DFT results

We ran r2SCAN on a (1 1 0) slab of CsCl-type ruthenium monoaluminide (4.2 Å slab) (remark: doubtful) and found that its density of states within about 0.2 eV of the Fermi level is 1.362 states/eV per atom. When C replacing N ($\mathrm{C_{N}}$) (site 1 of 2) in NbTaN (#157) (1 of 9 replaced) is calculated with r2SCAN, the lattice constant a is 5.312 Å, the lattice constant c is 4.951 Å, the mean distance from the doped site to its 6 nearest neighbours is 2.171 Å and the change in volume per atom is 0.346 %. We ran r2SCAN+D3(BJ) on a two-dimensional crystal of monoclinic indium(II) selenide (1L) and found that its formation energy is -0.52 eV per atom. We ran PBE on a (0 1 0) slab of AlGaInP$_3$ (#44) (6.0 Å slab) and found that its ionization energy is 5.33 eV. When ReMoS$_4$ (#2) is calculated with PBE+D3(BJ), the lattice constant a is 3.115 Å, the lattice constant b is 5.444 Å and the lattice constant c is 12.44 Å. When Fe replacing Al ($\mathrm{Fe_{Al}}$) (site 2 of 2) in Al$_4$Li$_9$ (#2) (1 of 8 replaced) is calculated with PBE, the lattice constant a is 4.470 Å, the lattice constant b is 5.312 Å, the lattice constant c is 9.604 Å, the mean distance from the doped site to its 14 nearest neighbours is 2.921 Å and the change in volume per atom is -0.780 %. We ran LDA on a neutral Ti vacancy in TiMoN2 (P-3m1) (36-atom cell) and found that its mean outward shift of the defect site's first shell of neighbours is 0.067 Å and its largest shift of a host atom is 0.129 Å. When a (10-10) slab of ordered Ge$_{0.75}$Si$_{0.25}$ (#186) (H-terminated 7.0 Å slab) is calculated with LDA, the ionization energy is 4.70 eV. When Se replacing N ($\mathrm{Se_{N}}$) (next to 6 Nb) in Nb$_2$TaN$_3$ (#187) (1 of 12 replaced) is calculated with SevenNet-0 (machine-learned potential), the substitution energy is 3.83 eV. When a two-dimensional crystal of 1T-titanium(IV) selenide (#164) (number of layers: 3) is calculated with r2SCAN+D3(BJ)-ATM, the cleavage energy is 0.34 J/m². When Na$_2$Se$_3$ (disodium triselenide) (#36) is calculated with PBEsol, the lattice constant a is 7.296 Å, the lattice constant b is 9.474 Å, the lattice constant c is 6.845 Å, the density is 3.972 g/cm³, the mean distance to the nearest neighbour is 2.681 Å and the shortest distance between two atoms is 2.452 Å. We ran HSE06 on a two-dimensional crystal of Bi$_4$Sb$_2$STe$_8$ (#12) (number of layers: 2) and found that its ionization energy is 5.30 eV. When a (1 1 1) slab of body-centered cubic wolfram (6.4 Å slab) is calculated with PBEsol, the mean distance to the nearest neighbour is 2.618 Å, the distance between the film's outermost nuclei is 5.053 Å and the shortest distance between two atoms is 2.527 Å. We ran PBE on a (1 1 0) slab of AuNiMn$_2$ (#123) (4.2 Å slab) and found that its magnetic moment is 2.26 μB per atom. When cubic gallium monophosphide is calculated with PBE, the volume is 21.3 Å³ per atom. In the lab, it shows a volume of 20.24 Å³/atom (diffraction). We ran SevenNet-l3i5 (machine-learned potential) on neutral Ga on the Al site ($\mathrm{Ga_{Al}}$) (site 1 of 2) in Al$_2$GaN$_3$ (#156) (24-atom supercell, referenced to the pure elements) and found that its formation energy is 1.84 eV. We ran PBE on MgGeO3 (C2/m) and found that its shortest distance between two atoms is 1.789 Å. When C54 titanium disilicide is calculated with r2SCAN, the density of states within about 0.2 eV of the Fermi level is 0.345 states/eV per atom. When Si replacing Be ($\mathrm{Si_{Be}}$) (6-fold site) in AuBe$_5$ (#216) (dopant: Si, 20%) is calculated with PW91, the density of states within about 0.4 eV of the Fermi level is 0.270 states/eV per atom. When In2GaAl3Sb6 (C2) is calculated with PBE, the hole mass (harmonic mean over directions) is 0.059 m_e and the energy of mixing from GaAlSb2 and InAlSb2 in the P-4m2 structure is 1.318 meV/atom. We ran LDA (VWN) on a (111) film of Ta (about 10 Å thick) and found that its density of states within about 0.2 eV of the Fermi level is 1.162 states/eV per atom. We ran PBE on MoMgPbSrO$_6$ (#82) and found that its electron effective mass is 1.26 electron masses. We ran PET-OMat-S (machine-learned potential) on TiTaSi$_2$ (#65) and found that its formation energy is -0.37 eV per atom. We ran PBE on the (11-20) surface of In2Bi (P63/mmc) (10.8 Å film) and found that its work function is 3.97 eV. When ordered In$_{0.25}$Ga$_{0.75}$Sb (#215) is calculated with PBEsol, the energy of mixing from InSb and GaSb in the F-43m structure is 11.57 meV/atom. When a (1 0 0) slab of beta-gallium sesquioxide (#12) (11.8 Å slab) is calculated with HSE06@PBE, the ionization energy is 8.31 eV. When the (100) surface of Ag2HgSiTe4 (I-42m) (6.3 Å film) is calculated with r2SCAN, the theoretical band gap is 1.22 eV. When Pb$_2$SnCs$_3$Br$_9$ (#164) is calculated with PBE, the electron effective mass is 0.20 electron masses. When Sn substituting for In (site 2 of 2) in In2Ga2AlSb5 (Cm) (1 in 6) is calculated with r2SCAN+D3(BJ) (remark: doubtful: it includes the strain energy of another functional's geometry), the substitution energy is 1.06 eV. When a (10-10) slab of SiC (carborundum) (#194) (7.4 Å slab) is calculated with PBE (remark: doubtful: it includes the strain energy of another functional's geometry), the surface energy is 2.92 J/m². As measured, SiC (hexagonal, P63mc) has a mean surface energy of 3 J/m². When ordered Ta$_{1.5}$Nb$_{1.5}$P$_2$N (#1) is calculated with PET-OMat-S (machine-learned potential), the bulk modulus is 218 GPa. When zinc-blende gallium(III) antimonide is calculated with PET-OMat-S+D3(BJ) (machine-learned potential), the volume is 28.8 Å³ per atom.